the intermetallic La3Au9In2 (123) surface in Immm was studied in r2SCAN meta-GGA, where its surface energy equals 0.82 J/m².

AcNb4O6 (actinium niobium oxide) in P4/mmm was studied in r2SCAN meta-GGA, where its density equals 8.11 g/cm³, its energy above competing phases equals 2 meV/atom, its cohesive energy equals 6.89 eV/atom and its states at Fermi level equals 0.34 per eV per atom.

hexavanadium tridecaoxide in Cm was studied in r²SCAN+U, where its density equals 3.92 g/cm³, its energy above competing phases equals -3 meV/atom and its states at Fermi level equals 0.06 per eV per atom. In the lab, V6O13 (monoclinic, C2/m) shows a density of 3.9 g/cm³.

Within G0W0@r²SCAN, rutile-type silica is found to have a computed least direct gap by G0W0 with spin-orbit coupling of 9.14 eV and a computed excess of the least direct gap over the band gap by G0W0 with spin-orbit coupling of 0.00 eV.

Na3Sr3Bi2P (sodium strontium bismuth phosphide) in P-62m was studied in r2SCAN meta-GGA, where its electronic permittivity by r2SCAN equals 8.30.

Within r2SCAN meta-GGA, Ba8Sr23LuO32 (barium strontium lutetium oxide) in P4/mmm is found to have a net moment of 0.00 μB per atom.

La2BiTe (lanthanum bismuth telluride) in I41/amd was studied in HSE06 with spin-orbit coupling, where its computed band gap equals 0.00 eV.

Within r²SCAN+rVV10, a neutral Se vacancy defect in ZnBe2Se3 (zinc beryllium selenide) in Cc (Se-rich limit) is found to have a defect formation energy of 3.89 eV.

intermetallic DyZnGa in P63/mmc was studied in r2SCAN meta-GGA (remark: 4f levels left out), where its computed band gap equals 0.00 eV.

Within r2SCAN meta-GGA, intermetallic LiAg7 in P4/mmm is found to have a density of 9.34 g/cm³, an energy above competing phases of 6 meV/atom, a cohesive energy of 2.76 eV/atom and a states at Fermi level of 0.28 per eV per atom.

Within HSE06 hybrid DFT, Ba2BiNbO6 (barium bismuth niobium oxide) in R-3 is found to have a computed band gap of 3.16 eV. When Ba2BiNbO6 (double perovskite, R-3) is measured, the band gap is 2.8 eV (film, 300 K, UV-vis-NIR absorption).

AlSnO3 in P-31m was studied in HSE06 hybrid DFT, where its computed band gap equals 3.47 eV.

the C11b niobium disilicide (110) surface was studied in RPBE, where its adsorption energy of O by RPBE equals -0.85 eV, its adsorption energy of C by RPBE equals 1.45 eV and its adsorption energy of C less that of O by RPBE equals 2.30 eV.

intermetallic YZr in Pbcm was studied in r2SCAN meta-GGA, where its energy of formation equals 0.06 eV per atom.

CuMg2InSe4 (copper magnesium indium selenide) in I-42m was studied in the study of doping limits (r²SCAN+rVV10, against HSE06's band edges), where its p-type doping limit above the valence-band top equals 0.68 eV and its n-type doping limit below the conduction-band bottom equals 0.28 eV.

BaZn2O3 (barium zinc oxide) in Immm was studied in r²SCAN+rVV10, where its density-of-states mass of the electrons equals 0.33 mₑ, its density-of-states mass of the holes equals 2.89 mₑ, its electrons' least distance to the next band, among the states near their edge equals 2.02 eV, its electron mass in the lightest direction equals 0.31 mₑ, its electron mass in the heaviest direction equals 0.39 mₑ and its distance from the electrons' edge to the other spin's equals 0.00 eV.